Computed values

| compound | space group | expt. | method | result |
|---|---|---|---|---|
| HfAg intermetallic | P4/nmm | - | DFT-PBEsol | length of lattice vector a 3.395 Å; lattice parameter c 6.519 Å |
| PbFeO(BO3) | Pnma | a = 7.009, b = 5.941, c = 8.334 Å (X-ray diffraction, on the paper's own axes) | LAK | length of lattice vector a 7.022 Å; length of lattice vector b 6.044 Å; lattice parameter c 8.511 Å |